TPSSh gives monoclinic ordered Ga0.25Al0.75As0.75Sb0.25 (Cm, no. 8) a calculated energy gap of 1.48 eV.
GW (G0W0 from HSE06) predicts that monoclinic GaBiTeSe (Cm, no. 8) has a calculated energy gap of 0.37 eV.
DD-RSH-CAM predicts that cubic strontium hexafluorozirconate (SrZrF6) (Fm-3m, no. 225) has a calculated energy gap of 14.08 eV.
DFT (r2SCAN) gives FeGa2Te4 (P-42m) (-3.6% uniaxial strain along [001], other dimensions held) (remark: not the ground state; doubtful: the gap is so narrow that the bands may be crossed or inverted) a calculated energy gap of 0.03 eV.
r2SCAN+D3(BJ)-ATM predicts that tetragonal ordered CdSe0.5S0.5 (P-4m2, no. 115) (superlattice with a 2 + 2 repeat) has a calculated energy gap of 1.25 eV.
vdW-DF2 gives monoclinic SnPtS3Se (Pm, no. 6) a calculated energy gap of 0.41 eV.
DD-r2SCANH predicts that rhombohedral Tl2NbIO6 (R3m, no. 160) has a calculated energy gap of 4.42 eV.
HSEsol predicts that cubic MgTaRuIr (F-43m, no. 216) has a calculated energy gap of 0.36 eV.
hybrid DFT (HSE06) gives In2S3 (R-3c) (-3% biaxial strain in the (11-20) plane) a calculated energy gap of 1.63 eV. In the lab, unstrained In2S3 (beta, tetragonal, I41/amd) shows a band gap of 2.0 eV (single crystal, optical absorption).
HSE12s predicts that rhombohedral copper chromium diselenide (CuCrSe2) (R3m, no. 160) has a calculated energy gap of 0.74 eV.
hybrid DFT (HSE06) predicts that hexagonal BaHfAs2 (P63/mmc, no. 194) has a calculated energy gap of 0.00 eV.
hybrid DFT (HSE06) gives monoclinic lanthanum orthoniobate (+2% (010) biaxial strain, out-of-plane dimension fixed) a calculated energy gap of 5.36 eV. Measurements on LaNbO4 (C2/c) find an optical gap of 4.35 eV (from a fit that allows for excitons, at an unstated temperature, by diffuse reflectance, on a powder).
hybrid DFT (HSE06) gives triclinic MgGaAlSe3Te (P1, no. 1) a calculated energy gap of 2.76 eV.
HSEsol gives HfZr3Se6Te2 (P3m1) (-1.5% biaxial strain in the (0001) plane) a calculated energy gap of 0.00 eV.
GW (G0W0 from r2SCAN) predicts that ZrGe2C3 (Imm2) has a calculated energy gap of 1.29 eV.
DFT-PBEsol predicts that rhombohedral CdSbAs (R3m, no. 160) has a calculated energy gap of 0.00 eV.